Calculated properties

When Ru5Co3Al8 (Pmmm, no. 47) is calculated with DFT (PBE), the electronic density of states near the Fermi level (within about 0.4 eV) is 0.597 states/eV per atom.

When HfNi4Sn (F-43m, no. 216) (+2% (001) biaxial strain) is calculated with LAK, the electronic density of states near the Fermi level (within about 0.2 eV) is 0.779 states/eV per atom.

When Ru (ruthenium) (Im-3m, no. 229) is calculated with DFT (PBEsol), the V/N is 13.7 Å3/atom. When Ru (P63/mmc) is measured, the volume is 13.55 Å³/atom (diffraction).

We ran HSE06@PBE on β-tridymite SiO2 (P63/mmc) (+1.5% shear strain between [1-100] and [11-20]) and found that its calculated bandgap is 7.16 eV. Experiment gives unstrained SiO2 (quartz, P3121) a band gap of 9.0 eV (approximate).

We ran DFT (PBEsol) on Hf3Zr3N4O6 (Cm) (+1.5% shear strain between [001] and [100]) and found that its ΔE vs. the undeformed cell is 0.837 meV atom⁻¹ and its τ is 1.285 GPa.

We ran PBEsol+D3(BJ) on SnO (tin monoxide) (Pmn21, no. 31) (-0.5% [001] uniaxial strain) (remark: doubtful: it relaxed to a cell whose proportions differ from the given one's by over 8%) and found that its calculated smallest direct gap is 1.390 eV. Experimentally, unstrained SnO (P4/nmm) has a smallest direct gap of 2.27 eV.

We ran DFT (PBEsol) on MgCd2SeTe2 (Cm, no. 8) (+3% [010] uniaxial strain) and found that its ΔE vs. the undeformed cell is 3.232 meV atom⁻¹ and its uniaxial tensile stress (negative in compression) is 1.121 GPa.

We ran DFT (PBEsol) on NbN (niobium nitride) (Fm-3m, no. 225) and found that its compression modulus is 336 GPa. Measurements on it find a bulk modulus of 348 GPa.

We ran DFT (PBE) on CsTlF3 (Fm-3m, no. 225) and found that its calculated smallest direct gap is 2.717 eV.

We ran DFT (PBE) on Sr3Fe2O5Cl2 (I4/mmm) (on the lattice of Sr3Fe2O5Br2) and found that its total magnetic moment per atom is 0.70 Bohr magnetons per atom.

When Sc2AlBN4 (Cm, no. 8) is calculated with DFT (PBEsol), the formation energy per atom is -1.24 eV per atom.

We ran PET-MAD-S 1.6 (machine-learned potential) on ordered Hf0.5Ti0.5Ge (Pmma, no. 51) (remark: without LO-TO splitting) and found that its highest phonon wavenumber at q = 0 (without LO–TO splitting) is 268 1/cm.

When a sheet of WS2 (tungsten disulfide) is calculated with DFT (PBEsol), the average two-dimensional elastic modulus E2D is 148.0 N/m.

We ran DFT (PBEsol) on NaInO2 (sodium indate) (R-3m, no. 166) and found that its V/N is 12.5 Å3/atom.

When zinc-blende GaSb (F-43m) is calculated with PW91, the Vickers hardness HV from an empirical formula is 4.377 GPa, the longitudinal sound speed in the polycrystalline material is 3.988 km/s, the vt (polycrystal) is 2.334 km/s and the θD from the mean sound velocity is 248.3 K. In experiments on it, the Knoop hardness is 448 kgf/mm² (zincblende, 300 K), the longitudinal speed of sound is 4.26 km/s (298 K), the transverse speed of sound is 2.52 km/s and the Debye temperature is 270 K (ZnS type).

We ran rev-vdW-DF2 on WTiMo2Te8 (Cm, no. 8) (+1.5% (100) biaxial strain) (remark: doubtful) and found that its ΔE vs. the undeformed cell is 4.038 meV atom⁻¹.

We ran GFN1-xTB (tight binding) on ordered Si0.5Ge0.5 (R3m, no. 160) ((11-20) in-plane biaxial strain of +1%, no out-of-plane cell relaxation) (remark: doubtful: the gap is so narrow that the bands may be inverted) and found that its hole effective mass (harmonic mean over directions) is 0.163 m_0.

When α-GeSe (Pnma) (-2.4% biaxial strain in the (100) plane, other dimensions held) is calculated with DFT (LDA), the calculated bandgap is 0.00 eV. In experiments on unstrained GeSe (Pnma), the band gap is 1.2 eV (optical).

When cubic perovskite yttrium orthoaluminate (Pm-3m, no. 221) is calculated with GW (G₀W₀@PBE), the calculated smallest direct gap is 5.254 eV.

We ran PBE+D3(BJ) on spinel silicon nitride and found that its calculated smallest direct gap is 3.371 eV. Experimentally, it has a band gap of 4.8 eV (c (cubic)).

When CrTi2VC4 (C2/m) (+1.6% biaxial strain in the (100) plane) is calculated with DFT (LDA), the electronic density of states near the Fermi level (within about 0.2 eV) is 0.515 states/eV per atom.

We ran DFT (PBE) on CaPbTi2O6 (P4mm, no. 99) (remark: without LO-TO splitting) and found that its highest phonon wavenumber at q = 0 (without LO–TO splitting) is 757 1/cm.

We ran DFT (PBE) on rutile titanium dioxide ((100) in-plane biaxial strain of +3%, no out-of-plane cell relaxation) (remark: without LO-TO splitting) and found that its highest phonon wavenumber at q = 0 (without LO–TO splitting) is 707 1/cm. As measured, unstrained TiO2 (rutile, P42/mnm) has a highest zone-centre phonon of 826 cm⁻¹ (Raman-active B2g mode).

When In2GaAl2P5 (Cm, no. 8) (-3% (010) biaxial strain) is calculated with DFT (PBE), the ΔE vs. the undeformed cell is 19.66 meV atom⁻¹ and the mean in-plane stress (negative in compression) is -4.614 GPa.

We ran PET-MAD-S 1.6 (machine-learned potential) on Ta2WC3 (C2/m, no. 12) (at 5 GPa) and found that its V/N is 10.7 Å3/atom.

When Ga2BP3 (Imm2) (+1.5% biaxial strain in the (001) plane) is calculated with HSE06@PBE, the calculated smallest direct gap is 1.911 eV.

We ran DFT (PBE) on CuAlO2 (copper aluminum oxide) (R3m, no. 160) (at 4.5 GPa) (remark: doubtful) and found that its hole effective mass (harmonic mean over directions) is 2.125 m_0. Experimentally, CuAlO2 (delafossite 3R, R-3m) at ambient pressure has a hole mass of 0.9 m_e (single crystal, in the basal plane, 300 K, ARPES).

We ran DFT (PBE) on TaGe (P63/mmc, no. 194) and found that its formation energy per atom is 0.38 eV per atom.

We ran DFT (PBE) on rock salt lead telluride and found that its Poisson's ratio (Voigt–Reuss–Hill average) is 0.242, its longitudinal sound speed in the polycrystalline material is 3.002 km/s, its vt (polycrystal) is 1.751 km/s and its θD from the mean sound velocity is 176.0 K. In the lab, it shows a Poisson's ratio of 0.27 (cubic, polycrystal, 293 K, isotropic average from single-crystal data), a longitudinal speed of sound of 2900 m/s (NaCl type), a transverse speed of sound of 1610 m/s (rock-salt, ultrasonic) and a Debye temperature of 125 K (cubic, single crystal).

When calcio-olivine (dicalcium silicate) (+2.4% (010) biaxial strain) is calculated with DFT (PBEsol), the lattice parameter a is 11.47 Å, the lattice constant b is 6.595 Å, the cell parameter along the c axis is 5.193 Å, the density is 2.913 g/cm³, the mean distance to the closest neighbouring atom is 1.846 Å and the shortest Si–neighbor distance in the first coordination shell is 1.645 Å. Experimentally, Ca2SiO4 (Pnma) has a = 11.211, b = 6.753, c = 5.074 Å (diffraction, on the paper's own axes). Experimentally, unstrained Ca2SiO4 (γ (shannonite), Pnma) has a density of 2.97 g/cm³.

We ran SevenNet-0 (machine-learned potential) on AuPb2Ga2 (Aea2, no. 41) and found that its formation energy per atom is -0.07 eV per atom.

We ran DFT (PBEsol) on B2 ZnEr (Pm-3m) and found that its total magnetic moment per atom is 1.60 Bohr magnetons per atom.